* Zn3Mg3S5Se (#1), +2.4% [100] uniaxial strain: OFR2 computed smallest direct gap 2.601 eV
* Mg2SnSiAs4 (I-4), -1% biaxial strain in the (100) plane: GLLB-SC computed smallest direct gap 2.222 eV
* LiF2H (R-3m), +4.5% biaxial strain in the (11-20) plane: PBEsol computed smallest direct gap 7.811 eV
* LiBa4Bi3O12 (Im-3m), on the lattice of LiBa4Ta3O12: DD-r2SCANH computed smallest direct gap 2.904 eV, median energy of optical transitions 10.15 eV
* 2H-MoTe2 (#194), strained +4.5% in shear between [1-100] and [0001]: HSE06 computed smallest direct gap 1.393 eV [observed: unstrained MoTe2 (P63/mmc): smallest direct gap 1.03 eV (room-temperature photoluminescence)]
* C16H24B2P2 (P-1), at 0.5 GPa: PBEsol+D3(BJ) computed smallest direct gap 4.031 eV
* TaLuO4 (#36): LAK computed smallest direct gap 4.546 eV
* K2H2Te (C2/c): evGW0@r2SCAN computed smallest direct gap 5.482 eV